Q: What does LAK give for the lead zirconium sulfide Pb<sub>3</sub>Zr<sub>2</sub>S<sub>7</sub> (space group I4/mmm, tetragonal) (remark: doubtful: it includes the strain energy of another functional's geometry)?
A: The formation energy is -1.1 eV per atom.

Q: What does GW (G0W0@PBE) give for scandium orthoniobate (space group P-4m2, tetragonal) (under 8 GPa pressure)?
A: The theoretical smallest direct gap is 3.312 eV.
As measured, ScNbO4 (monoclinic wolframite-type, P2/c) at ambient pressure has a band gap of 4.8 eV (powder, UV-vis diffuse reflectance).